PBEsol predicts that CaO (P63/mmc) (-0.75% biaxial strain in the (0001) plane) has a static dielectric constant of 13.5. As measured, unstrained CaO (Fm-3m) has a static permittivity of 11.1 (infrared dielectric response).
PBEsol predicts that ordered Al0.5In0.5P0.5As0.25Sb0.25 (#1) (remark: doubtful) has a static dielectric constant of 14.0.
PBEsol gives Ba2TiGeO6 (#225) a static dielectric constant of 52.1.
PBEsol predicts that AgZn2AlSO3 (#8) (remark: doubtful) has a static dielectric constant of 10.7.